DFT results

hexagonal TaSSe (P-6m2, hexagonal) / PBE+D3(BJ) / energy relative to the P63mc order 6.905 meV/atom
orthorhombic Au2Ag (Immm, orthorhombic), biaxial ε_∥ = -3%, (001) plane / DFT (PBEsol) (remark: without LO-TO splitting) / top optical phonon 155 cm-1
orthorhombic ordered Ga0.25In0.75P0.25As0.75 (Amm2, orthorhombic) / DFT (PBE) / volume 27.3 Å³/atom
monoclinic ordered CoNiSi0.5Ge0.5 (Pm, monoclinic) / DFT (PBEsol) / lattice constant a 4.945 Å / lattice constant b 3.709 Å / lattice constant c 7.096 Å / density 8.574 g/cm³ / mean distance to the nearest neighbour 2.304 Å / β of the conventional cell 90.24 °
rhombohedral AlIn2ScO6 (R3, rhombohedral) / SevenNet-0 (machine-learned potential) / lowest optical phonon at the zone centre (negative if imaginary) 133.8 cm⁻¹
NiAs-type SnPt (P63/mmc, hexagonal) / DFT (PBEsol) (remark: without LO-TO splitting) / top optical phonon 190 cm-1
monoclinic Sn3Si4C5Ge2 (Cm, monoclinic) / r2SCAN meta-GGA / lattice constant a 13.30 Å / lattice constant b 3.178 Å / lattice constant c 10.05 Å / density 5.272 g/cm³ / mean distance to the nearest neighbour 2.039 Å / β of the conventional cell 92.05 °
monoclinic ordered Ta0.25Nb0.75WMo (Cm, monoclinic), -3% uniaxial strain parallel to [100] / r2SCAN meta-GGA / computed band gap 0.00 eV
orthorhombic Ga2MnZr (Cmmm, orthorhombic) / PET-OMat-S (machine-learned potential) / lowest optical phonon at the zone centre (negative if imaginary) 81.06 cm⁻¹
monoclinic CoTiGeSi3 (C2, monoclinic) / DFT (PBE) / volume 13.6 Å³/atom
InGa5P6 (Cm), -1.5% biaxial strain in the (001) plane / DFT (PBE) / volume 21.4 Å³/atom
orthorhombic WNbSi4 (Amm2, orthorhombic) / r2SCAN meta-GGA / density of states within about 0.2 eV of the Fermi level 0.524 states/eV per atom
hexagonal La2O3 (P-3m1, trigonal), biaxial ε_∥ = -0.5%, (0001) plane / HSE06 hybrid DFT / computed smallest direct gap 5.419 eV; vs experimental value: La2O3 (C-form, Ia-3): optical gap = 5.6 eV (film, onset of strong absorption, UV absorption edge)
monoclinic Ni2CoRuSi8 (P2/m, monoclinic) / PET-OMat-S (machine-learned potential) / volume 13.7 Å³/atom
monoclinic ordered Mg0.5Zn0.5Cl2 (C2/m, monoclinic) / MACE-MPA-0+D3(BJ) (machine-learned potential) / volume 21.5 Å³/atom
orthorhombic SnNiCu2 (Amm2, orthorhombic), +2.4% uniaxial strain parallel to [010] / SevenNet-0 (machine-learned potential) / energy relative to the unstrained cell 1.680 meV/atom / uniaxial stress, positive in tension 1.596 GPa
monoclinic GaInSc4N6 (C2/m, monoclinic), (001) in-plane biaxial strain of -4.5%, no out-of-plane cell relaxation / PET-OMat-S+D3(BJ) (machine-learned potential) / energy relative to the unstrained cell 77.33 meV/atom / mean in-plane stress, positive in tension -27.84 GPa
PdCl2 (C2/m) / r2SCAN+rVV10 / volume 22.8 Å³/atom; vs experimental value: PdCl2 (Pnnm): volume = 23.33 Å³/atom (diffraction)
monoclinic Ga3Sc4BN8 (Pm, monoclinic) / DFT (PBEsol) / mean electron mass 0.33 m_e
CoZnO2 (R-3m), started as C2/m / SCAN / largest spin moment on one atom 2.659 μB
MnSSe, 2D sheet / DFT (PBE) / density of states within about 0.2 eV of the Fermi level 0.335 states/eV per atom / spin polarisation near the Fermi level -34.52 % / largest spin moment on one atom 2.857 μB
orthorhombic SnSr2S4 (Ama2, orthorhombic), +1% uniaxial strain parallel to [100] / PET-OMAD-S (machine-learned potential) / energy relative to the unstrained cell 0.275 meV/atom / uniaxial stress, positive in tension 0.345 GPa
trigonal ordered SnS1.25Se0.75 (P3m1, trigonal) / PET-MAD-S 1.6+D3(BJ) (machine-learned potential) / lowest optical phonon at the zone centre (negative if imaginary) 17.66 cm⁻¹
monoclinic ordered Ge0.25Si0.75O2 (C2, monoclinic) / DFT (PBEsol) / lowest optical phonon at the zone centre (negative if imaginary) 50.78 cm⁻¹